LDA run on stannite-type Cu2ZnSiTe4 finished: lowest ω_opt(Γ) (< 0 if imaginary) = 49.20 cm⁻¹
PBEsol run on Cu2HgSnS4 [I-42m], +2% uniaxial strain along [110] finished: ΔE vs. the undeformed cell = 1.907 meV/atom, uniaxial tensile stress (negative in compression) = 1.478 GPa
PBEsol run on In2Al5As6Sb [R3m], -2.25% biaxial strain in the (0001) plane, other dimensions held finished: ΔE vs. the undeformed cell = 11.70 meV/atom, average in-plane stress (tensile positive) = -3.560 GPa
HSE06 run on monoclinic InGa3AlAs2Sb3 [Cm] finished: average electron effective mass = 0.05 m_e
PET-OMat-S (machine-learned potential) run on cubic TiTa2Mo [Fm-3m] finished: lowest ω_opt(Γ) (< 0 if imaginary) = 107.2 cm⁻¹
SevenNet-l3i5+D3(BJ) (machine-learned potential) run on trigonal Mg2CdHgTe4 [P3m1], +1% isotropic strain within the (0001) plane finished: ΔE vs. the undeformed cell = 1.187 meV/atom, average in-plane stress (tensile positive) = 0.555 GPa
HSE06 run on scheelite-type lutetium orthovanadate finished: computed VBM–CBM gap = 4.18 eV; vs experimental value: LuVO4 (I41/amd): band gap = 3.76 eV (optical absorption)
r²SCAN run on monoclinic CrWCl2F4 [C2/m] finished: DOS within ~0.4 eV of EF = 0.399 states/eV per atom, spin polarization near EF = -42.35 %, largest local magnetic moment (spin contribution) = 3.504 Bohr magnetons
LDA run on trigonal Ge4TeSSe6 [P3m1] finished: volume = 21.7 Å³/atom
HSE06 run on Ag3In [Pmm2] finished: computed VBM–CBM gap = 0.00 eV
CHGNet 0.3.0 (machine-learned potential) run on Hf3BN2 [Immm] finished: volume = 12.4 Å³/atom
r²SCAN run on beta-gallium(III) nitride, -1.2% isotropic strain within the (110) plane finished: lowest ω_opt(Γ) (< 0 if imaginary) = 555.4 cm⁻¹, orientationally averaged electronic relative permittivity εr,∞ = 5.430, direction-averaged n(0) = 2.330; vs experimental value: unstrained GaN (zinc blende, F-43m): electronic permittivity = 5.35 (single crystal, 300 K); unstrained GaN (zincblende, F-43m): refractive index = 2.5 (at 413 nm)
PBEsol run on cubic MoPt3 [Pm-3m], in the CrPt3 lattice finished: lowest ω_opt(Γ) (< 0 if imaginary) = 125.6 cm⁻¹
HSE06 run on tetragonal Zr2Ag3 [P4/nmm], +2% isotropic strain within the (100) plane finished: computed VBM–CBM gap = 0.00 eV
HSE06 run on tetragonal ScGaAl2N4 [P-42m] finished: computed minimum direct energy gap = 4.697 eV
r²SCAN run on Ta2O5 [Pmmn], -3% biaxial strain in the (001) plane, other dimensions held finished: mean distance to the closest neighbouring atom = 1.855 Å, smallest first-neighbour distance of oxygen = 1.815 Å, maximum distance from O to its first-shell neighbors = 2.145 Å
PBEsol run on orthorhombic WMoO4 [Imm2] finished: volume = 16.9 Å³/atom
PBEsol run on BaAl2Si2O8 [P-3] finished: lowest ω_opt(Γ) (< 0 if imaginary) = 82.92 cm⁻¹
PET-OMat-S+D3(BJ) (machine-learned potential) run on orthorhombic TeSe3O8 [Ama2], -3% axial strain in the [010] direction finished: volume = 15.0 Å³/atom
evGW0@r²SCAN run on tetragonal Rb2SF4Cl2 [I4/mmm], in the Cs2SF4Cl2 lattice finished: computed minimum direct energy gap = 5.267 eV
PBEsol run on LiNi2AsP [Cmcm] finished: polycrystalline longitudinal sound velocity = 5.205 km s⁻¹, polycrystalline transverse sound velocity = 2.346 km s⁻¹, elastic-constant Debye temperature TD = 328.6 K
PBEsol run on monoclinic CoAgTe4 [P2/m] finished: formation energy = -0.12 eV/atom
HSE06 run on monoclinic Ca2HfZrSb4 [P2/m] finished: DOS within ~0.2 eV of EF = 0.149 states/eV per atom
PET-MAD-S 1.6 (machine-learned potential) run on CaCuMgSi2 [I-4m2], on the lattice of CaAgMgSi2 (remark: without LO-TO splitting) finished: highest Γ-point phonon frequency = 368 cm⁻¹
r²SCAN run on monoclinic Zn2HgSe2Te [Cm], +1.5% shear deformation between [100] and [010] finished: mean distance to the closest neighbouring atom = 2.536 Å, smallest first-neighbour distance of selenium = 2.458 Å, maximum distance from Se to its first-shell neighbors = 2.626 Å
HSE06 run on fluorite-type Al2Cu [Fm-3m] finished: DOS within ~0.2 eV of EF = 0.231 states/eV per atom, Fermi-surface average of vF = 13.79 10⁵ m/s
r²SCAN+rVV10 run on hexagonal Ta2RuN [P-6m2] finished: formation energy = -0.57 eV/atom
r²SCAN run on orthorhombic MnCo [Pmma] finished: DOS within ~0.2 eV of EF = 0.827 states/eV per atom, Fermi-surface average of vF = 3.136 10⁵ m/s
HSE06 run on orthorhombic Fe3MnB2 [Fmm2] finished: volume = 9.8 Å³/atom
PBEsol run on monoclinic Ga2SeSTe [Cc] finished: static relative permittivity = 9.9
rev-vdW-DF2 run on monoclinic InAlSSe [Pm] finished: average electron effective mass = 0.17 m_e
PBEsol on HSE06 bands+SOC run on tetragonal ScGaAlN3 [I4mm] finished: directionally averaged electron mobility at 300 K = 210.2 cm2/V·s, μe,ab (300 K) = 314.6 cm2/V·s, electron mobility along the c axis at 300 K = 1.542 cm2/V·s, electron mobility μe in the loading direction at T = 300 K = 1.542 cm2/V·s, average electron mobility perpendicular to the stress at 300 K = 314.6 cm2/V·s, directionally averaged hole mobility at 300 K = 158.6 cm2/V·s